Cl2 Sr1 (No. 164) by DD-RSH-CAM → computed bandgap 8.44 eV [experimental value: Cl2 Sr1 (Fm-3m): band gap 7.5 eV]
Fe4 Ir1 (No. 87), +1% [110] uniaxial strain by HSE06 → magnetic moment per atom 2.60 μ_B/atom
O1 Y6 (No. 162) by SevenNet-l3i5 (machine-learned potential) → formation enthalpy -0.99 eV per atom
LaScO2Te (I4mm) by LDA → formation enthalpy -3.09 eV per atom
F6 Hg1 In2 Mn1 (No. 225) by OFR2 → directionally averaged hole effective mass (harmonic mean) 2.454 m0, maximum local spin moment 2.774 μB
hcp Au, initial structure: hcp by GGA-PBEsol → cell volume per atom 17.0 Å^3/atom [experimental value: volume 17.77 Å³/atom (diffraction)]
In2Al2PSb3 (P3m1) by rev-vdW-DF2 → cell volume per atom 30.2 Å^3/atom
Au1 Pd2 Sc2 Zn1 (No. 38) by r²SCAN+SOC → formation enthalpy -0.83 eV per atom
B2 Mg1 S3 Se1 (No. 8) by GGA-PBEsol → bulk modulus 39 GPa
N1 Ni3 (No. 182), -1.2% biaxial strain parallel to (10-10) by BEEF-vdW → computed bandgap 0.00 eV
Ga1 La7 O12 (No. 1) by GGA-PBEsol → low-frequency dielectric constant 26.4
Ag1 Pd3 (No. 12) by r²SCAN → cell parameter a 4.814 angstrom, b-axis length 2.787 angstrom, unit-cell parameter c 9.347 angstrom, D_calc 11.49 g/cm3, average nearest-neighbor distance 2.780 angstrom, mean bond length at the Pd site for 12-fold coordination 2.790 angstrom